Simulation summary

compound; space group; case; theory; remark; result; experiment
titanium tantalum carbide (TiTaC₂); Pmm2; -; PBEsol; -; "calculated density 9.533 g cm⁻³; avg. NN distance r_NN 2.222 angstrom; lattice constant a 2.794 angstrom; lattice parameter b 3.016 angstrom; c-axis length 5.225 angstrom; mean C-site bond distance (CN = 12) 2.584 angstrom"; -
Li8Ca3Co4; Fm-3m; -; PBE; -; lattice constant a 13.01 angstrom; -
Ru-Ni-Al compound Ru₂NiAl; Fm3̄m; -; PBE; -; "N(E) within ~0.2 eV of E_F 1.123 states/eV per atom; average v_F 2.741 10⁵ m/s"; -
manganese molybdenum oxide (Mn₆MoO₁₂); R3̄; -; PBE+U; -; net magnetic moment μ 1.26 μB/atom; -
Si4GeSn3; Cm; -1.5% biaxial strain in the (001) plane; SCAN; -; N(E) within ~0.2 eV of E_F 0.113 states/eV per atom; -
B20 CoGe; P2₁3; -; r²SCAN; without LO-TO splitting; highest-frequency Γ mode without LO–TO splitting 301 cm-1; -
ordered In₀.₅Ga₀.₅P₀.₇₅As₀.₂₅; R3m; -; PBEsol; -; computed lowest direct bandgap 0.187 eV; -
ordered AlP₀.₇₅As₀.₂₅; Pm; -0.75% biaxial strain parallel to (100); PBEsol; -; average volume per atom 20.8 Å³/atom; -
Zr₂CTl MAX phase; -; constrained to the Zr₂CSn lattice; PBEsol; -; compression modulus 147 GPa; -
Ti₂ZrNbGe₂Si₆; C222; -0.8% biaxial strain parallel to (010); r²SCAN; -; average volume per atom 15.0 Å³/atom; -
PdNi₃Ge₂Si₂; Pm; -1% biaxial strain parallel to (001); PBEsol; -; average volume per atom 13.1 Å³/atom; -
barium vanadium sulfide (BaVS₃); P6₃/mmc; constrained to the BaZrS₃ lattice; PBE; -; "N(E) within ~0.2 eV of E_F 0.461 states/eV per atom; electron spin polarization in an energy window around E_F 87.94 %; largest on-site spin moment 1.057 μ_B"; -
Pt-Cu-Al compound PtCuAl; F4̄3m; -; LDA; -; formation energy -0.40 eV atom⁻¹; -
W4MoN5; P-6m2; +0.5% uniaxial strain along [0001]; optB88-vdW; -; N(E) within ~0.2 eV of E_F 0.543 states/eV per atom; -
cubic WO₃; -; uniaxial strain ∥ [110]: -1%; PBEsol; -; "strain-induced change in total energy 1.042 meV atom⁻¹; σ_uniaxial (tensile > 0) -2.306 GPa"; -
thallium gallium telluride (TlGaTe₂); I4/mcm; -; PET-MAD-S 1.6 (machine-learned potential); -; average volume per atom 31.7 Å³/atom; volume = 30.48 Å³/atom (diffraction)
SnSi₂O₆; C2; +2.4% biaxial strain parallel to (100); GW (G0W0 from PBE); -; computed VBM–CBM gap 6.10 eV; -
Ag₃ClBr₂; P3̄m1; -; r²SCAN; -; "modulus of rigidity (Hill average) 9.56 GPa; Hill Young's modulus E_H 26.85 GPa; stiffness matrix element C11 59.54 GPa; stiffness matrix element C12 40.10 GPa; stiffness matrix element C13 42.11 GPa"; -
Ir-Cu compound IrCu₃; Cmmm; pressure: 4 GPa; LDA; -; "N(E) within ~0.2 eV of E_F 0.523 states/eV per atom; average v_F 5.271 10⁵ m/s"; -
ordered NiGe₀.₅Si₀.₅; P2₁; (001) biaxial strain, ε_∥ = +2.4%, ε_⊥ = 0; PBEsol; -; "avg. NN distance r_NN 2.388 angstrom; shortest center-to-vertex distance in the Si coordination polyhedron 2.356 angstrom; longest Si bond length in the first coordination shell 2.939 angstrom"; -
ordered WNbSe₃.₅Te₀.₅; Pm; -; PBE+D3(BJ); -; average volume per atom 20.9 Å³/atom; -
WVSe₂Te₂; P6̄m2; constrained to the WMoSe₂Te₂ lattice; LDA; -; computed VBM–CBM gap 0.00 eV; -
CuF2; Pbca; +1% uniaxial strain along [100], other dimensions held; LDA+U; -; "largest on-site spin moment 0.775 μ_B; strain-induced change in total energy 0.544 meV atom⁻¹; σ_uniaxial (tensile > 0) 1.752 GPa"; CuF2 (P21/c): ordered moment = 0.75 μB (for Cu, at 1.9 K, by neutron diffraction, on a powder)
Pb4S3Se; R-3m; -2.4% uniaxial strain along [0001], other dimensions held; PET-MAD-S 1.6 (machine-learned potential); -; lowest q = 0 optical phonon frequency ν_opt (minus sign if imaginary) 36.97 cm-1; -